r²SCAN gives epsilon-Au3In a unit-cell edge length b of 6.021 Å, a crystal density of 15.92 g/cm^3, a mean NN distance of 2.912 Å, a shortest Au–neighbor distance in the first coordination shell of 2.910 Å and a maximum distance from Au to its first-shell neighbors of 3.035 Å. In experiments on it, a = 4.746, b = 5.864, c = 5.168 Å (diffraction, on the paper's own axes). GAM gives BaCaAg2AsP in C2/m (remark: doubtful: the gap is so narrow that the bands may be inverted) an electron band mass of 0.79 m₀. SevenNet-0 (machine-learned potential) predicts that Zn2C in P63/mmc has a modulus of rigidity (Hill average) of 25.57 GPa, a VRH Young's modulus of 68.73 GPa, an elastic stiffness constant C11 of 137.0 GPa, an elastic stiffness constant C12 of 39.26 GPa, an elastic stiffness constant C13 of 51.83 GPa and an elastic stiffness constant C33 of 103.3 GPa. r²SCAN predicts that InGaSbAs in P4/nmm (remark: doubtful) has a density of states within about 0.2 eV of the Fermi energy of 0.328 states/eV per atom.